1. AuBr in P42/ncm, sheet, 1 layer: r²SCAN+D3(BJ) (remark: doubtful) me* 1.80 m_0
2. Bi2NbVO8 (bismuth niobium vanadium oxide) in I-4m2, no. 119: WC (remark: doubtful: it includes the strain energy of another functional's geometry) ΔE_mix vs. I41/amd BiVO4 and I41/amd BiNbO4 1.593 meV per atom
3. AgAlS2 in P3m1: DFT-PBEsol lattice parameter a 3.496 Å, lattice parameter c 6.754 Å [experiment: a = 3.5, c = 6.84 Å (diffraction)]
4. intermetallic NiPd (11-20) surface in R-3m, no. 166, slab thickness = 6.7 Å: PET-OMat-S (machine-learned potential) γ_surf 1.73 J m⁻²
5. ordered Sn0.25Si0.75 in P1, no. 1, P_{Si} (site 9 of 9), 1 of 18 replaced: DFT-PBEsol ΔE_sub -0.09 eV
6. cubic PdSe2: WC (remark: doubtful: it includes the strain energy of another functional's geometry) formation energy from the elements -0.28 eV per atom
7. ordered Ta0.75Nb0.25 in Cmmm, no. 65: PET-OMAD-S (machine-learned potential) bulk elastic modulus 168 GPa
8. ordered Si0.125Ge0.875 in P3m1, no. 156, B_{Ge} (site 5 of 7), 1 of 28 replaced: DFT-PBEsol lattice parameter a 3.941 Å, lattice parameter c 12.97 Å, ⟨dNN⟩ (dopant site, 4-fold coordination) 2.152 Å, lattice volume change on a per-atom basis -3.199 %
9. Cd2MgZnS3Te in Pm, neutral Cd-on-Zn antisite, 32-atom cell, from the pure elements: DFT-r2SCAN formation energy 0.37 eV
10. MgZn3O4 in Pmm2, N substituting for O (next to 2 Mg and 2 Zn), 12.5% N: DFT-PBEsol lattice parameter a 3.224 Å, unit cell dimension b 6.452 Å, lattice parameter c 4.587 Å, ⟨dNN⟩ (dopant site, 4-fold coordination) 1.976 Å, lattice volume change on a per-atom basis 0.698 %
11. diamond-cubic Ge in Fd-3m, (111) surface, 16.4 Å film, hydrogen-capped: DFT-r2SCAN ionization potential 4.53 eV
12. ScGeBiTe4 in R3m, no. 160, nanosheet, 1 ML: rev-vdW-DF2 formation energy from the elements -0.47 eV per atom
13. Sm in R-3m, no. 166: DFT-PBE magnetic moment 6.59 μB/atom
14. monoclinic RbTaO3 in C2/m, N substituting for O (site 2 of 4), 8.33% N: DFT-PBEsol total magnetic moment per cell 1 μ_B, highest spin magnetic moment among all atomic sites 0.474 μ_B
15. Mg3CdF8 in Pmmm, neutral F vacancy (site 2 of 4), 36-atom cell, from the pure elements: DFT-PBEsol formation energy 6.06 eV
16. CoNiSi2 (cobalt nickel silicide) in Pmn21, no. 31: DFT-PBE DOS within ~0.2 eV of EF 0.335 states/eV per atom